| Compound | Symmetry | Method | Result | measured |
|---|---|---|---|---|
| NaMn2Br6 | C2/m | PBE | maximum on-site magnetic moment 3.97 Bohr magnetons; Js 0.00 T; magnetic energy difference ΔE = E_other − EFM (lowest-energy other order) -11 meV per magnetic atom | - |
| SrEuFe4P4 | P4/mmm | r²SCAN | maximum on-site magnetic moment 6.75 Bohr magnetons; Js 0.00 T; absolute spin polarisation at the Fermi level 0.0 %; magnetic energy difference ΔE = E_other − EFM (lowest-energy other order) -103.9 meV per magnetic atom | - |
| Mg2CrF6 | Pmn21 | r2SCAN+rVV10 | maximum on-site magnetic moment 3.12 Bohr magnetons; Js 0.00 T; magnetic energy difference ΔE = E_other − EFM (lowest-energy other order) -7 meV per magnetic atom | - |
| rock-salt chromium mononitride | Fm-3m | r²SCAN | maximum on-site magnetic moment 2.31 Bohr magnetons; absolute spin polarisation at the Fermi level 0.0 % | ordered moment = 2.4 μB (for Cr, in the orthorhombic phase below the Néel point, by neutron diffraction) |